{"formula": "Nb₅Ta₂", "sg": "R3̄m", "case": "(0001) surface, 19.9 Å thick", "xc": "GGA-PBEsol", "work function [eV]": 3.99}
{"formula": "In3NPAs", "sg": "Cm", "case": "O substituting for P (site 1 of 2), 1 in 6", "xc": "HSE", "computed gap between the highest occupied and lowest unoccupied levels [eV]": 0.000}
{"formula": "GaIn₅As₅Sb", "sg": "Cm", "case": "Te_As (site 1 of 5), 1/15 substitution", "xc": "r2SCAN+SOC", "remark": "doubtful: it includes the strain energy of another functional's geometry", "ΔE_sub [eV]": 0.45}
{"formula": "Pd2Sn3", "sg": "P63/mmc", "xc": "r2SCAN+SOC", "DOS within ~0.4 eV of E_F [states/eV per atom]": 0.321}
{"formula": "V₂MgO₄", "sg": "I4₁/amd", "xc": "BEEF-vdW", "DOS within ~0.4 eV of E_F [states/eV per atom]": 0.608, "largest atomic spin magnetic moment [μB]": 1.657, "measured": "ordered moment 0.7 μB (for V, neutron diffraction)"}
{"formula": "NiPt₂Fe", "sg": "I4̄m2", "case": "(1 0 0) surface, 3.7 Å thick", "xc": "AM05", "remark": "doubtful", "spin polarization ratio near the Fermi energy [%]": -49.80}
{"formula": "La3CuO6", "sg": "P2/m", "case": "(110) surface, 9.5 Å film", "xc": "HSE", "surface energy [J/m²]": 0.71}
{"formula": "Co₃IrRu₂", "sg": "Amm2", "case": "Ag_Ru (site 1 of 2), 1/12 substitution", "xc": "SevenNet-0 (machine-learned potential)", "ΔE_sub [eV]": 1.53}
{"formula": "MnCuYGe₂", "sg": "I4̄m2", "xc": "r²SCAN", "DOS within ~0.4 eV of E_F [states/eV per atom]": 0.376, "spin polarization ratio near the Fermi energy [%]": -33.79, "largest atomic spin magnetic moment [μB]": 3.647}
{"formula": "MnAuO3", "sg": "P21/m", "case": "(100) surface, 4.4 Å film", "xc": "r2SCAN+rVV10", "remark": "not the ground state", "CBM depth below vacuum [eV]": 5.28}
{"formula": "zincblende CdS", "sg": "F4̄3m", "xc": "PET-OMat-S (machine-learned potential)", "v_L (polycrystal) [km/s]": 4.122, "aggregate shear-wave velocity V_S [km/s]": 1.998, "θ_D from the mean sound velocity [K]": 225.2, "measured": "CdS (P63mc): longitudinal speed of sound 4.25 km/s (single crystal, low temperature, resonant Brillouin scattering); CdS (wurtzite, P63mc): transverse speed of sound 1.84 km/s, Debye temperature 219 K (0 K)"}
{"formula": "Al₅GaP₃Sb₃", "sg": "Pmm2", "xc": "GGA-PBEsol", "θ_D from the mean sound velocity [K]": 354.3}